DFT-PBEsol predicts that NaBiSn₂O₆ (#123) has a cell volume per atom of 13.1 A^3/atom.

PBEsol+U predicts that Gd₂C (#166) has a near-Fermi-level density of states (DOS, window half-width ≈ 0.2 eV) of 0.605 states/eV per atom, an average vF of 3.042 10⁵ m/s, a spin polarization near the Fermi level of -0.38 % and a largest on-site spin moment of 7.063 μ_B.

DFT-r2SCAN predicts that LaCo₂GeSb (#129) has a near-Fermi-level density of states (DOS, window half-width ≈ 0.2 eV) of 0.823 states/eV per atom, a spin polarization near the Fermi level of -17.80 % and a largest on-site spin moment of 1.227 μ_B.

DFT-PBEsol gives Ta₂Ir (#139) (-2% axial strain in the [001] direction) a cell volume per atom of 16.5 A^3/atom.

PET-MAD-S 1.6+D3(BJ) (machine-learned potential) predicts that ordered GaI₀.₅Br₀.₅ (#12) (remark: without LO-TO splitting) has a top zone-centre optical mode of 342 cm⁻¹.

DFT-HSE06 gives MgMnSi (#129) (+1.2% axial strain in the [001] direction) a computed E_gap of 0.00 eV.

DFT-r2SCAN predicts that SrCoAl2 (P21/m) has a near-Fermi-level density of states (DOS, window half-width ≈ 0.4 eV) of 0.677 states/eV per atom, a Hill shear modulus of 39.39 GPa, a Young's modulus (Voigt–Reuss–Hill average) of 96.87 GPa, a Poisson's ratio (Voigt–Reuss–Hill average) of 0.230, a polycrystalline longitudinal sound velocity of 5.292 km s⁻¹ and a transverse sound velocity vt of the polycrystalline aggregate of 3.135 km s⁻¹.

r²SCAN+D3(BJ) gives C₉H₁₁ClN₂O (#2) (remark: doubtful) an electron band mass of 5.14 m_e.

DFT-HSE06 predicts that CaCdSn (#194) has a cell volume per atom of 27.3 A^3/atom.

r²SCAN+SOC predicts that Zr₂S (#194) has a near-Fermi-level density of states (DOS, window half-width ≈ 0.2 eV) of 0.389 states/eV per atom.

DFT-PBEsol gives Pd2Ga3 (P63/mmc) a computed E_gap of 0.00 eV.

revPBE0 gives CdZn₂O₃ (#156) a computed E_gap of 1.85 eV.

r²SCAN+rVV10 predicts that SnTe₂ (#194) (remark: doubtful) has a near-Fermi-level density of states (DOS, window half-width ≈ 0.2 eV) of 0.368 states/eV per atom and an energy relative to the pyrite phase of 60.89 meV per atom.

DFT-r2SCAN gives MoTeSe (Pmn21) a near-Fermi-level density of states (DOS, window half-width ≈ 0.2 eV) of 0.349 states/eV per atom, a Hill shear modulus of 79.38 GPa, a Young's modulus (Voigt–Reuss–Hill average) of 188.9 GPa, a Poisson's ratio (Voigt–Reuss–Hill average) of 0.190, a polycrystalline longitudinal sound velocity of 5.170 km s⁻¹ and a transverse sound velocity vt of the polycrystalline aggregate of 3.199 km s⁻¹.

DFT-r2SCAN gives pyrochlore Lu₂Mn₂O₇ (at 4 GPa) a magnetic moment per atom of 0.55 Bohr magnetons per atom. Experiment gives Lu2Mn2O7 (Fd-3m) at ambient pressure a saturation moment per atom of 0.4727 μB (powder, 5 K, magnetization versus field).

DFT-r2SCAN gives Ag2In4BiSbTe4 (C222) an E_form of -0.29 eV/atom.

DFT-PBEsol gives Cu₁₂Sn₃Sb (#42) a near-Fermi-level density of states (DOS, window half-width ≈ 0.4 eV) of 0.252 states/eV per atom.

DFT-r2SCAN predicts that Sb₂O₂Te (#139) has a cell volume per atom of 18.7 A^3/atom.

DFT-HSE06 gives Sc5P4S (I4/mmm) (at 3 GPa) a computed E_gap of 0.00 eV.

HSE12s gives AgSnSb (#156) (ε_biax = -0.5% in the (0001) plane) a computed E_gap of 0.00 eV.

PBEsol+SOC predicts that SmAg₂Ge₂ (#139) has a magnetic moment per atom of 1.13 Bohr magnetons per atom.

DFT-PBEsol gives MgCdSe2 (P3m1) (on the lattice of MgZnSe2) (remark: without LO-TO splitting) a top zone-centre optical mode of 328 cm⁻¹.

DFT-r2SCAN predicts that ScZr₅ (#8) (at 0.5 GPa) has a largest Sc–ligand distance in the first coordination shell of 3.286 Å and a relative change in volume ΔV/V0 of -0.561 %.

DFT-PBEsol predicts that ordered Ta₀.₂₅Nb₀.₇₅P₂ (#1) (ε_biax = +2.4% in the (001) plane) has a strain energy of 17.26 meV per atom and a mean in-plane stress (negative in compression) of 7.173 GPa.

DFT-PBEsol gives Ir2CoPdSi2 (P3m1) (-3% biaxial strain in the (0001) plane, other dimensions held) a near-Fermi-level density of states (DOS, window half-width ≈ 0.4 eV) of 0.597 states/eV per atom, a spin polarization near the Fermi level of -22.84 %, a largest on-site spin moment of 0.917 μ_B, a strain energy of 49.92 meV per atom and a mean in-plane stress (negative in compression) of -22.34 GPa.

DFT-PBEsol predicts that CoPt₄Ni₃ (#139) (remark: doubtful) has a magnetocrystalline anisotropy energy (MAE, easy axis positive) of 0.620 meV per atom and a magneto-crystalline anisotropy energy (MAE) per volume (positive values favour an easy axis) of 7.720 MJ/m³.

DFT-r2SCAN predicts that HfMnAu6 (C2/m) (+1.2% uniaxial strain along [010]) has a cell volume per atom of 17.6 A^3/atom.

PET-OMAD-S (machine-learned potential) predicts that AuCuBr₆ (#143) has a Hill shear modulus of 8.63 GPa, a Young's modulus (Voigt–Reuss–Hill average) of 22.98 GPa, a Γ-point frequency of the computational cell's topmost phonon branch of 205.3 cm⁻¹, a relative energy vs. R3̄ ordering of 7.892 meV per atom, a Poisson's ratio (Voigt–Reuss–Hill average) of 0.332 and a polycrystalline longitudinal sound velocity of 2.412 km s⁻¹.

SOGGA11 gives GdSbSO₂ (#8) a largest on-site spin moment of 6.768 μ_B.

rev-vdW-DF2 gives NiS₂ (#164) a C13 of 34.59 GPa, a C33 of 63.20 GPa, a C44 of 22.83 GPa and a Poisson's ratio (Voigt–Reuss–Hill average) of 0.271.

PET-OMat-S (machine-learned potential) gives Co₃Ni₃Ru₂ (#47) a cell volume per atom of 11.6 A^3/atom.

DFT-r2SCAN gives Ba₂SrCaSe₃S (#1) an electron band mass of 0.42 m_e.